First-principles data

- BaTiO3 (Amm2), +0.5% biaxial strain in the (001) plane: DFT (PBE) lattice constant a 4.002 Å, lattice constant b 5.837 Å, lattice constant c 5.845 Å, density 5.672 g/cm³, mean distance to the nearest neighbour 2.070 Å, shortest distance from O to its first shell of neighbours 1.849 Å; vs experiment: BaTiO3 (Amm2): a = 3.99, b = 5.669, c = 5.682 Å (diffraction, on the paper's own axes); unstrained BaTiO3 (tetragonal, P4mm): density 6.02 g/cm³ (calculated from crystal structure)